Calculated properties

Mg2Si (space group #225), -1% uniaxial strain along [111]
functional: PET-OMat-S (machine-learned potential)
volume: 21.4 Å³ per atom
observed: unstrained Mg2Si (Fm-3m): volume 21.22 Å³/atom (diffraction)

PdTe2Se3 (space group Pm)
functional: HSE
density of states within about 0.4 eV of the Fermi level: 0.218 states/eV per atom
highest zone-centre vibration of the computed cell: 221.7 cm⁻¹

Mn3PtP (space group #115)
functional: rev-vdW-DF2
theoretical band gap: 0.00 eV

SrAg2PbGe (space group #44)
functional: PET-OMat-S (machine-learned potential)
bulk modulus: 45 GPa

CdHgZn2Se4 (space group R3m)
functional: HSE
theoretical smallest direct gap: 1.008 eV

K2NaNbO4 (space group I-4)
functional: WC
theoretical band gap: 3.98 eV

ordered GaP0.5As0.5 (space group #12)
functional: PET-OMAD-S (machine-learned potential)
volume: 21.5 Å³ per atom

AlSiCN (space group #156), -1.2% biaxial strain in the (0001) plane
functional: r²SCAN
energy relative to the unstrained cell: 5.374 meV/atom
mean in-plane stress, positive in tension: -7.058 GPa